Simulation summary

compound  space group  system  functional  bulk elastic modulus [GPa]  expt.
trigonal BaCd$_2$P$_2$  P-3m1  -  DFT (PBEsol)  58  -
cubic LiAl  Fd-3m  on the lattice of LiZn  PET-OMAD-S (machine-learned potential)  76  -
rhombohedral ordered Sc$_{0.5}$Al$_{0.5}$N  R-3m  -  DFT (PBEsol)  233  -
β-SiC  -  at 8 GPa  DFT (PBE)  243  SiC (zinc-blende (B3, 3C), F-43m) at ambient pressure: bulk modulus 228 GPa (powder, 300 K, in situ synchrotron XRD)
fluorite-type LaH2  Fm-3m  -  DFT (PBEsol)  67  bulk modulus 66.7 GPa (at room temperature, by high-pressure x-ray diffraction)
tetragonal Ga$_2$AlNAs$_2$  I-4m2  -  PET-OMat-S (machine-learned potential)  82  -
rhombohedral Ti$_2$CO  R-3m  -  DFT (PBEsol)  242  -
Cr3Si-type Ta$_3$Si  -  -  DFT (PBEsol)  212  -
YSeH  P-6m2  +2.4% uniaxial strain along [11-20]  DFT (PBEsol)  85  -
trigonal Ta$_3$MoC$_2$  P3m1  -  DFT (PBEsol)  274  -
TaVMoC2  R3m  -  DFT (PBEsol)  286  -
rock-salt CsCl  -  -  PET-OMAD-S (machine-learned potential)  15  CsCl (CsCl type, Pm-3m): bulk modulus 18.2 GPa (300 K, adiabatic)